Calculated properties

- Ba2Pt3Sn4Ge (space group P-4m2): DFT-r2SCAN cell volume per atom 24.8 A^3/atom
- FrHg2F7 (space group Cmmm, #65): r²SCAN+rVV10 cell volume per atom 18.1 A^3/atom
- La4AmN5 (space group I4): DFT-r2SCAN cell volume per atom 18.2 A^3/atom
- Y6Cu8P8O3 (space group C222): DFT-r2SCAN cell volume per atom 15.4 A^3/atom
- C13H9NO2 (space group P2_1, #4): r²SCAN+rVV10 cell volume per atom 9.3 A^3/atom
- LuPu2O4 (space group Fd-3m, #227): DFT-r2SCAN cell volume per atom 16.4 A^3/atom
- Pt6CuSn (space group Fm-3m, #225): DFT-r2SCAN cell volume per atom 15.4 A^3/atom
- Y3RhPt2In2Ge (space group Amm2, #38): DFT-r2SCAN cell volume per atom 20.7 A^3/atom
- Ba4Se2IBr (space group P2/m): r²SCAN+rVV10 cell volume per atom 37.1 A^3/atom
- Ba3Pt7Al2 (space group R-3m): DFT-r2SCAN cell volume per atom 20.4 A^3/atom
- LiCr2VO6 (space group R3, #146): r²SCAN+U cell volume per atom 9.6 A^3/atom
- Co7Pt (space group Fm-3m, #225): DFT-r2SCAN cell volume per atom 11.6 A^3/atom
- MgAl5 (space group P-6m2): DFT-r2SCAN cell volume per atom 16.9 A^3/atom
- Ca2Pd3Au4 (space group Fmmm, #69): DFT-r2SCAN cell volume per atom 18.9 A^3/atom
- K3LuV2O8 (space group P2_1/m, #11): DFT-r2SCAN cell volume per atom 15.8 A^3/atom; vs experiment: K3LuV2O8 (P-3m1): volume 16.07 Å³/atom (293 K, diffraction)
- Ni3Cu4Zn (space group C2/m): DFT-r2SCAN cell volume per atom 11.2 A^3/atom
- Ba4BiAsBr2 (space group P2/m, #10): r²SCAN+rVV10 cell volume per atom 40.3 A^3/atom
- Ag2AsSe3 (space group Imm2, #44): r²SCAN+rVV10 cell volume per atom 25.2 A^3/atom
- Ba5Sb3H (space group I4/mcm, #140): r²SCAN+rVV10 cell volume per atom 37.7 A^3/atom
- LaFe5P3 (space group Cmcm): DFT-r2SCAN cell volume per atom 14.4 A^3/atom
- FeCr2SeS3 (space group Imm2, #44): DFT-r2SCAN cell volume per atom 18.4 A^3/atom
- Sr2Au4InGe3 (space group P-4m2, #115): DFT-r2SCAN cell volume per atom 22.2 A^3/atom
- La2RuAgC (space group P4/mmm, #123): DFT-r2SCAN cell volume per atom 22.4 A^3/atom
- C16H12F3NO4 (space group P-1, #2): r²SCAN+rVV10 cell volume per atom 9.3 A^3/atom
- Na2Ca3PuO6 (space group C2/m, #12): DFT-r2SCAN cell volume per atom 13.7 A^3/atom
- AgAu4Zn3 (space group P4/mmm, #123): DFT-r2SCAN cell volume per atom 16.1 A^3/atom
- Nb4H3Se2S6 (space group P-6m2): r²SCAN+rVV10 cell volume per atom 16.6 A^3/atom
- Cs4InBr6 (space group P4/mnc, #128): r²SCAN+rVV10 cell volume per atom 39.8 A^3/atom
- Sc2NiGa3 (space group Cm, #8): DFT-r2SCAN cell volume per atom 16.7 A^3/atom
- Pu2BrF4 (space group R-3m, #166): DFT-r2SCAN cell volume per atom 17.3 A^3/atom
- C6H4O2N2 (space group P-1): r²SCAN+rVV10 cell volume per atom 10.0 A^3/atom; vs experiment: volume 10.42 Å³/atom (100 K, diffraction)
- Cu(SO4)2 (space group C2/m, #12): r²SCAN+rVV10 cell volume per atom 12.6 A^3/atom